First-principles data

Cu₄Mn₅F₁₈ [P2₁/c]
functional: r²SCAN
remark: the magnetic order is undecided
magnetic moment: 0.78 μB per atom

WNiSi [Cmcm], no spin
functional: r²SCAN
bulk modulus: 289 GPa

Cs₃La₃Sb₄ [I4̄3d]
functional: HSE06
computed band gap: 1.17 eV

KMnCrSe₂ [I4̄m2]
functional: HSE06
volume: 24.7 Å³ per atom

Ni₂PdI₆ [P3̄1m]
functional: r2SCAN+rVV10
formation energy: -0.28 eV per atom

CoCl₂ [I4₁/amd]
functional: r2SCAN+rVV10
density: 3.52 g/cm³
energy above competing phases: 11 meV/atom
cohesive energy: 3.60 eV/atom
measured: CoCl2 (R-3m): cohesive energy 3.42 eV per atom (heats of formation); CoCl2 (hexagonal, R-3m): density 3.356 g/cm³ (298 K)

Rb₂PbF₆ [P3̄m1]
functional: r²SCAN
formation energy: -2.64 eV per atom

BaYAgTe₃ [Cmcm]
functional: optB86b-vdW
density: 6.28 g/cm³
energy above competing phases: -38 meV/atom

Sr₅Ni₂Fe₂O₁₁ [I4/mmm]
functional: r2SCAN+U
volume: 13.2 Å³ per atom

Sb2Te2S [R-3m]
functional: r2SCAN+rVV10
volume: 30.0 Å³ per atom

ThFe4P12 [Im-3]
functional: r²SCAN
magnetic moment: 0.00 μB per atom

YFe3 [R-3m]
functional: r²SCAN
magnetic moment: 1.62 μB per atom
measured: saturation moment per atom 1.33 μB (2 K, SQUID magnetometry)

KCuMnS₂ [I4̄m2]
functional: PBE
magnetic moment: 0.00 μB per atom

NaYAsBr [P4/mmm]
functional: r²SCAN
bulk modulus: 44 GPa

Cs₃LaBi₂ [Ibam]
functional: r2SCAN+rVV10
magnetic moment: 0.00 μB per atom

hexagonal HgO
functional: r2SCAN+rVV10
shear modulus: 17 GPa
Young's modulus: 44 GPa